LAK run on marcasite-type RuSb2 (Pnnm), (010) surface, 13.3 Å film (remark: doubtful: so small a gap may close between the k-points) finished: theoretical band gap = 0.03 eV; vs experiment: bulk RuSb2 (marcasite, Pnnm): band gap = 0.29 eV (single crystal, electrical resistivity)
DFT-LDA run on trigonal MoSeTe (P-3m1), isolated sheet, 5 layers (remark: doubtful) finished: ionisation energy = 4.37 eV
DFT (PBE) run on trigonal NbReSi (P31m), As on the Si site (As_Si) (6-fold site), 1 in 9 finished: substitution energy E_sub = 1.23 eV
PET-OMat-S (machine-learned potential) run on monoclinic As2Te3 (C2/m), neutral native Te interstitial (Te_i), 30-atom cell, Te-rich (remark: doubtful: it includes the strain energy of another functional's geometry) finished: formation energy = 3.03 eV
DFT (PBE) run on tetragonal Li2AgSn2 (I4_1/amd), (001) slab, 9.9 Å film finished: theoretical band gap = 0.00 eV
DFT (PBEsol) run on MgMn4O6 (P-1), Cr substituting for Mn (site 1 of 2), 1 in 12 finished: substitution energy E_sub = -0.25 eV
HSE06@PBE run on tetragonal BaCdSbF (P4/nmm), (100) slab, 9.3 Å film finished: theoretical Eg^dir = 1.311 eV
DFT (PBEsol) run on Ga2Al2SiO8 (C2/m) finished: theoretical Eg^dir = 3.391 eV
DFT (PBEsol) run on InAlSTe2, I substituting for Te (6-fold site) in a sheet, 25% I finished: N(E) within ~0.4 eV of EF = 0.280 states/eV per atom
MACE-MPA-0 (machine-learned potential) run on trigonal HfSnS2Te2 (P3m1), Bi on the Sn site (Bi_Sn), under -0.5% of biaxial strain in the (0001) plane, 1 in 4 (remark: doubtful: it includes the strain energy of another functional's geometry) finished: substitution energy E_sub = 0.49 eV
WC run on monoclinic FeCoPtNi (Pm) finished: N(E) within ~0.4 eV of EF = 1.089 states/eV per atom, near-EF spin polarization = -38.42 %, largest on-site spin moment = 2.728 Bohr magnetons
PBE0@PBE run on trigonal AlBN2 (P3m1), (11-20) slab, 7.1 Å film finished: ionisation energy = 6.18 eV
HSE06@PBE run on SiO2, (0001)-oriented film, about 7 Å thick, with S for the outermost O finished: theoretical band gap = 4.04 eV
optB88-vdW run on orthorhombic PtF4 (Fdd2) (remark: doubtful: it relaxed to a cell whose proportions differ from the given one's by over 8%) finished: E_form = -1.44 eV atom⁻¹; vs experiment: formation enthalpy = -681.2 kJ/mol (at 298 K, by solution calorimetry)
DFT-LDA run on PdAu (R-3m), (11-20) surface, 9.8 Å film finished: ⟨dNN⟩ = 2.717 Å, film thickness (nucleus to nucleus) = 8.326 Å, min. internuclear distance = 2.671 Å
DFT (PBE) run on rhombohedral BiFeO3, neutral Fe-site vacancy (V_Fe), 30-atom cell finished: average outward movement of the atoms coordinating the defect site = 0.237 Å, largest displacement of a host atom = 0.285 Å
PET-MAD-S 1.6 (machine-learned potential) run on thortveitite-type Y2Si2O7 finished: average volume per atom = 13.0 Å3/atom; vs experiment: volume = 12.91 Å³/atom (100 K, diffraction)
DFT-LDA run on SrAl4 (I4/mmm) finished: N(E) within ~0.2 eV of EF = 0.252 states/eV per atom
SevenNet-l3i5 (machine-learned potential) run on Sr2AlTaO6 (P4/mcc) finished: bulk modulus K = 166 GPa
r2SCAN meta-GGA run on cubic Si3Ge5 (P-43m) finished: average volume per atom = 21.7 Å3/atom
rev-vdW-DF2 run on orthorhombic GeSe, isolated sheet, 3 layers finished: cleavage energy = 0.50 J/m²
DFT (PBEsol) run on tetragonal InGaN2 (P-4m2), neutral N-on-Ga antisite defect (N_Ga), 32-atom cell, from the pure elements finished: formation energy = 6.58 eV
r2SCAN meta-GGA run on rhombohedral Pb2SSe (R-3m), neutral Pb-on-Se antisite defect (Pb_Se), 52-atom cell, from the pure elements (remark: doubtful: it includes the strain energy of another functional's geometry) finished: formation energy = 3.33 eV
DFT (PBEsol) run on tetragonal Ba2NbTiO6 (P4/mmm), N on the O site (N_O) (next to 2 Ti), 1 in 24 finished: substitution energy E_sub = 3.42 eV
DFT (PBE) run on cubic Ta4Co2N (Fd-3m) finished: N(E) within ~0.4 eV of EF = 0.926 states/eV per atom, near-EF spin polarization = -13.50 %, largest on-site spin moment = 0.832 Bohr magnetons
r2SCAN meta-GGA run on tetragonal Si2CGe (P-4m2), (100) slab, 15.6 Å film (remark: doubtful) finished: work function Φ = 4.49 eV
RPBE run on monoclinic Pd4GeSi3 (Pm) finished: N(E) within ~0.4 eV of EF = 0.263 states/eV per atom
DFT (PBEsol) run on tetragonal Rb2SnBr2Cl4 (I4/mmm) finished: E_form = -1.48 eV atom⁻¹
DFT (PBE) run on trigonal SnSi2Ge3 (P3m1) finished: N(E) within ~0.4 eV of EF = 0.092 states/eV per atom
PBE+D3(BJ) run on In4PAs3 (R3m) finished: theoretical energy gap between occupied and unoccupied states = 0.000 eV
DFT (PBEsol) run on trigonal InAl5P6 (P3m1) finished: a = 3.915 Å, cell length c = 19.19 Å
DFT-LDA run on fcc Ag, (111) slab, 4.8 Å film finished: work function Φ = 4.96 eV; vs experiment: work function = 4.46 eV ((111) face)